DFT results

1. 2H-SnS2 (P-3m1): PBE+D3(BJ) lattice constant a 3.667 Å, lattice constant c 5.800 Å, density 4.495 g/cm³, mean distance to the nearest neighbour 2.582 Å, mean distance from S to its 3 nearest neighbours 2.582 Å [observed: a = 3.645 Å (CdI2 type (C6)), density 4.46 g/cm³ (berndtite (beta))]
2. rutile HfO2 (P42/mnm), F substituting for O, 25% F: r²SCAN lattice constant a 5.048 Å, lattice constant c 3.075 Å, mean distance from the doped site to its 3 nearest neighbours 2.286 Å, change in volume per atom 5.014 %
3. rhombohedral graphite (C) (R-3m): rev-vdW-DF2 lattice constant a 2.466 Å, lattice constant c 9.944 Å, density 2.286 g/cm³, mean distance to the nearest neighbour 1.424 Å, mean spacing of the layers 3.315 Å [observed: a = 2.46, c = 10.06 Å (graphite, rhombohedral); C (phase not stated): density 3.52 g/cm³ (single crystal, 298 K, listed as crystal)]
4. ordered PbS0.2Se0.8 (Immm): GGA-PBE lattice constant a 4.359 Å, lattice constant b 6.168 Å, lattice constant c 21.81 Å, density 7.839 g/cm³, mean distance to the nearest neighbour 3.064 Å, shortest distance between two atoms 3.018 Å
5. V3Co (Pm-3n), Ni_Co, 1 in 8: GGA-PBEsol lattice constant a 4.590 Å, mean distance from the doped site to its 12 nearest neighbours 2.578 Å, change in volume per atom 0.225 %
6. α-quartz GeO2 (P3121), B substituting for Ge, 1 in 9: GGA-PBEsol lattice constant a 4.899 Å, lattice constant c 5.570 Å, mean distance from the doped site to its 4 nearest neighbours 1.474 Å, change in volume per atom -4.782 %
7. MnVO4 (Cmmm): LDA lattice constant a 6.245 Å, lattice constant b 6.291 Å, lattice constant c 2.768 Å
8. Ti2NCl (P-6m2): GGA-PBE lattice constant a 2.996 Å, lattice constant c 6.449 Å, density 4.809 g/cm³, mean distance to the nearest neighbour 2.272 Å, shortest distance between two atoms 2.169 Å
9. thortveitite-type In2Si2O7: GGA-PBE lattice constant a 6.720 Å, lattice constant b 8.753 Å, lattice constant c 4.765 Å, density 4.835 g/cm³, mean distance to the nearest neighbour 1.733 Å, β of the conventional cell 102.9 ° [observed: a = 6.626, b = 8.604, c = 4.707 Å (single crystal, 300 K, single-crystal X-ray diffraction, on the paper's own axes), density 5.112 g/cm³]
10. ThWB4 (Cmmm), Mo_W, 1 in 4: r²SCAN lattice constant a 7.509 Å, lattice constant b 9.646 Å, lattice constant c 3.767 Å, mean distance from the doped site to its 11 nearest neighbours 2.449 Å, change in volume per atom 0.010 %
11. ordered Ge0.1Si0.9 (R3m): GGA-PBEsol lattice constant a 3.860 Å, lattice constant c 47.17 Å
12. RbBr (Immm), Sr substituting for Rb, under +3% of biaxial strain in the (110) plane, 6.25% Sr: GGA-PBE lattice constant a 4.862 Å, lattice constant b 5.112 Å, lattice constant c 7.229 Å, mean distance from the doped site to its 6 nearest neighbours 3.153 Å, change in volume per atom 0.226 %
13. GaTe, sheet: GGA-PBEsol lattice constant a 4.052 Å, height between the outermost atoms 4.986 Å
14. ZrTa5C6 (P-3m1): GGA-PBEsol lattice constant a 3.166 Å, lattice constant c 15.52 Å
15. CsCl-type ScAl, Ta_Sc, 1 in 16: r²SCAN lattice constant a 3.359 Å, mean distance from the doped site to its 8 nearest neighbours 2.857 Å, change in volume per atom -1.137 %
16. LiNbO2 (P63/mmc): r²SCAN lattice constant a 2.903 Å, lattice constant c 10.42 Å [observed: a = 2.921, c = 10.459 Å (diffraction)]
17. NbTiAl10 (P312), Sn_Al (site 2 of 5), 1 in 30: GGA-PBEsol lattice constant a 4.988 Å, lattice constant c 9.058 Å, mean distance from the doped site to its 12 nearest neighbours 2.904 Å, change in volume per atom 1.420 %
18. ordered Ge0.2Si0.8C (I-4m2), Sb_Ge, 1 in 5: GGA-PBE lattice constant a 3.145 Å, lattice constant c 22.26 Å, mean distance from the doped site to its 4 nearest neighbours 2.083 Å, change in volume per atom 1.008 %
19. Ni3Cd3S4 (Pm): GGA-PBEsol lattice constant a 6.830 Å, lattice constant b 3.940 Å, lattice constant c 7.485 Å, β of the conventional cell 107.6 °
20. In2Ga2As3Sb (Cm): GGA-PBEsol lattice constant a 7.317 Å, lattice constant b 4.231 Å, lattice constant c 14.14 Å, density 5.512 g/cm³, mean distance to the nearest neighbour 2.545 Å, mean distance from Sb to its 4 nearest neighbours 2.756 Å
21. vacancy-ordered double perovskite Cs2PtBr6, In_Pt, 1 in 4: r²SCAN lattice constant a 10.81 Å, mean distance from the doped site to its 6 nearest neighbours 2.698 Å, change in volume per atom 0.232 %
22. Nb3Au (Pm-3n): GGA-PBE lattice constant a 5.231 Å [observed: a = 5.205 Å (A15)]
23. ordered TaAs0.5P0.5 (Imm2): GGA-PBEsol lattice constant a 3.352 Å, lattice constant b 3.393 Å, lattice constant c 11.46 Å, density 11.92 g/cm³, mean distance to the nearest neighbour 2.538 Å, shortest distance between two atoms 2.510 Å
24. fluorite-type Al2Cu (Fm-3m): r²SCAN lattice constant a 5.735 Å
25. ordered ZnSe0.25Te0.75 (Cm): GGA-PBE lattice constant a 7.423 Å, lattice constant b 4.289 Å, lattice constant c 14.19 Å, density 5.400 g/cm³, mean distance to the nearest neighbour 2.595 Å, mean distance from Te to its 4 nearest neighbours 2.648 Å
26. CdGeN2 (P3m1): GGA-PBEsol lattice constant a 3.275 Å, lattice constant c 5.775 Å
27. Mg2HgS2Se (P3m1): GGA-PBEsol lattice constant a 4.119 Å, lattice constant c 10.05 Å
28. Ruddlesden–Popper Sr4Ti3O10, N_O (site 1 of 4), 10% N: GGA-PBEsol lattice constant a 3.900 Å, lattice constant c 28.09 Å, mean distance from the doped site to its 2 nearest neighbours 1.952 Å, change in volume per atom 0.836 %
29. La2HfWO8 (Pc): GGA-PBE lattice constant a 7.805 Å, lattice constant b 5.572 Å, lattice constant c 7.993 Å
30. ordered In0.2Al0.8Sb (P1): GGA-PBEsol lattice constant a 4.413 Å, lattice constant b 4.413 Å, lattice constant c 18.15 Å
31. laitakarite (Bi4Se3): PBE+D3(BJ) lattice constant a 4.279 Å, lattice constant c 39.40 Å [observed: a = 4.27, c = 39.9 Å (single crystal)]
32. InAl3C3 (P-6m2), N_C (4-fold site), 1 in 12: GGA-PBEsol lattice constant a 3.385 Å, lattice constant c 9.439 Å, mean distance from the doped site to its 4 nearest neighbours 2.028 Å, change in volume per atom -1.008 %